Simulation summary

When tetragonal YCoP2 in I-4m2 is calculated with hybrid DFT (HSE06), the computed energy band gap is 0.00 eV.

We ran PBEsol0 on trigonal GaAsSiTe in P3m1 and found that its computed energy band gap is 1.36 eV.

We ran evGW0@r2SCAN on Ca4LaB3O10 in Cm (at 5 GPa) and found that its computed energy band gap is 7.17 eV.

When cubic LaSc3N4 in P-43m (in the YSc3N4 lattice) is calculated with MN15, the computed energy band gap is 4.62 eV.

We ran hybrid DFT (HSE06) on ScGaWO6 in P-31c and found that its computed energy band gap is 3.72 eV.

When rhombohedral CsLaS2 in R3m is calculated with WC, the computed energy band gap is 2.57 eV.

When monoclinic WTi3Si3Ge in Pm is calculated with HISS, the computed energy band gap is 0.00 eV.

We ran HISS on rhombohedral CaMnF6 in R-3 and found that its computed energy band gap is 6.85 eV.

As measured, GaTaO4 (P2/c) has a band gap of 4.61 eV (powder, diffuse reflectance). When wolframite-type GaTaO4 is calculated with DFT (LDA), the computed energy band gap is 3.50 eV.

We ran HSE12s on LiLu2NbO6 in R3 and found that its computed energy band gap is 5.81 eV.

We ran PBEsol+DMFT on Ru4Zn2GaGe in P4/mmm and found that its computed energy band gap is 0.00 eV.

When Hf3ZrV4Ge4 in I4mm is calculated with AM05, the computed energy band gap is 0.00 eV.

We ran hybrid DFT (HSE06) on orthorhombic VWMoSi6 in Fmm2 and found that its computed energy band gap is 0.00 eV.

We ran hybrid DFT (HSE06) on tetragonal CdSiN2 in I-42d and found that its computed energy band gap is 3.04 eV.

When orthorhombic perovskite LaInO3 (uniaxial strain ε = -0.75% along [100]) is calculated with hybrid DFT (HSE06), the computed energy band gap is 4.35 eV.

When LaHBrI in R3m (at 0.5 GPa) is calculated with HSE06+D3, the computed energy band gap is 4.37 eV.

We ran WC on tetragonal SrAgGa3 in I4mm and found that its computed energy band gap is 0.00 eV.

We ran HSE06+D3(BJ) on trigonal TiPt2SSe5 in P3m1 (remark: doubtful) and found that its computed energy band gap is 0.25 eV.

We ran WC on tetragonal W2NbRu2Cu in P4mm and found that its computed energy band gap is 0.00 eV.

When tetragonal Mg2SnSe4 in I-42m (in the Mg2GeSe4 lattice) is calculated with hybrid DFT (HSE06), the computed energy band gap is 2.73 eV.

We ran DFT (LDA) on rhombohedral NaIrS2 in R-3m (in the AgIrS2 lattice) and found that its computed energy band gap is 0.44 eV.

We ran DFT (r2SCAN) on monoclinic Al2Si2O7 in C2/m and found that its computed energy band gap is 6.25 eV.

When trigonal V2PdAuS4 in P-3m1 is calculated with DFT-PBEsol, the computed energy band gap is 0.00 eV.

We ran rVV10 on monoclinic Hg2Te2Se3S in Cm (-0.75% isotropic strain within the (001) plane) and found that its computed energy band gap is 0.21 eV.

We ran DFT (r2SCAN) on orthorhombic Pb2CdSnS4 in Pmm2 and found that its computed energy band gap is 0.00 eV.

When tetragonal Ga4NAs2Sb in I-42m (at 1 GPa) is calculated with DFT-PBEsol, the computed energy band gap is 0.32 eV.

We ran vdW-DF2 on monoclinic MgCuZn in Pm and found that its computed energy band gap is 0.00 eV.

We ran hybrid DFT (HSE06) on RbClF6 in R-3m and found that its computed energy band gap is 4.49 eV.

When tetragonal PrNiSi in P4/nmm is calculated with EV93, the computed energy band gap is 0.00 eV.

We ran MN12-SX on tetragonal Si4C3Ge in I-42m (uniaxial strain ε = -0.5% along [110]) and found that its computed energy band gap is 0.84 eV.

We ran GW (G₀W₀@r2SCAN) on tetragonal BeAg2SnSe4 in I-4 and found that its computed energy band gap is 1.41 eV.

As measured, GaP (phase not stated) has a band gap of 2.2 eV (indirect, at 0 or 4 K). When orthorhombic GaP in Cmc21 is calculated with MVS, the computed energy band gap is 2.08 eV.